DFT results

| Compound | Space group | System | Theory | Remark | Result | expt. |
|---|---|---|---|---|---|---|
| SrZrO3 | Imma | - | DFT-LDA | doubtful: it includes the strain energy of another functional's geometry | E_form -3.68 eV atom⁻¹ | SrZrO3 (orthorhombic perovskite, Pnma): formation enthalpy = -1768 kJ/mol (powder, 298.15 K, emf third-law analysis combined with binary oxide data) |
| orthorhombic InGa2P3 | Imm2, no. 44 | (010) surface, film thickness 17.7 Å | GGA-PBE | doubtful: it includes the strain energy of another functional's geometry | surface formation energy 0.70 J m⁻² | - |
| marcasite iron disulphide | - | - | GGA-PBEsol | - | unit-cell parameter a 4.367 Å; length of lattice vector b 5.333 Å; lattice constant c 3.345 Å | a = 4.445, b = 5.425, c = 3.386 Å (diffraction, on the paper's own axes) |
| θ-aluminium oxide | - | (100) surface, film thickness 17.4 Å | PBE+D3(BJ) | - | ionization potential 6.83 eV | - |
| monoclinic MgCd2ZnO4 | Pm, no. 6 | neutral cadmium vacancy (site 2 of 2), calculated in a cell of 32 atoms | vdW-DF-C09 | - | net μ_spin per cell 1.974 Bohr magnetons; maximum local spin moment 0.281 Bohr magnetons | - |
| tetragonal LiBeP | P4/nmm, no. 129 | - | SevenNet-l3i5+D3(BJ) (machine-learned potential) | - | atomic volume 12.4 Å³/atom | volume = 13.15 Å³/atom (diffraction) |
| chalcopyrite copper indium disulfide | - | (110) surface, film thickness 5.8 Å | GGA-PBE | - | calculated band-gap energy 0.90 eV | bulk CuInS2 (I-42d): band gap = 1.5 eV (optical absorption and thermoreflectance) |
| ScBi2SbTe6 | - | 2D form | HSEsol | - | calculated max. energy gap near EF 1.384 eV; calculated energy gap between occupied and unoccupied states 1.384 eV | - |
| epsilon-Ag3Sn | - | (100) surface, film thickness 12.2 Å | GGA-PBE | - | surface formation energy 0.56 J m⁻² | - |
| tetragonal ordered Sn0.5Ge0.5O2 | P-42_1m, no. 113 | (100) surface, film thickness 6.9 Å | SevenNet-0+D3(BJ) (machine-learned potential) | - | surface formation energy 1.18 J m⁻² | - |
| rhombohedral ordered InSe0.5S0.5 | R3m, no. 160 | 2D form, 4L | DFT-LDA | doubtful | electron affinity (EA) 5.49 eV | - |
| monoclinic CuAlSiSe4 | C2, no. 5 | - | r2SCAN meta-GGA | doubtful | density of states within about 0.4 eV of the Fermi energy 0.247 states/eV per atom | - |
| B2 cobalt monosilicide | - | (110) surface, film thickness 9.7 Å | PET-OMat-S (machine-learned potential) | - | surface formation energy 0.81 J m⁻² | - |
| rhombohedral scandium orthoaluminate | R32, no. 155 | neutral aluminum vacancy, calculated in a cell of 40 atoms | r2SCAN meta-GGA | - | average displacement of first-nearest-neighbor atoms away from the defect site 0.243 Å; maximum change in position of a host atom 0.340 Å | - |
| orthorhombic lanthanum ditelluride | Pma2, no. 28 | (100) surface, film thickness 6.8 Å | BLYP | doubtful: it includes the strain energy of another functional's geometry | surface formation energy 0.46 J m⁻² | - |
| trigonal ordered SnS0.5Se1.5 | P-3m1, no. 164 | chlorine replacing selenium (site 3 of 3), 5.56% Cl-doped | HSE06+D3(BJ) | doubtful | net μ_spin per cell 0.500 Bohr magnetons; maximum local spin moment 0.048 Bohr magnetons | - |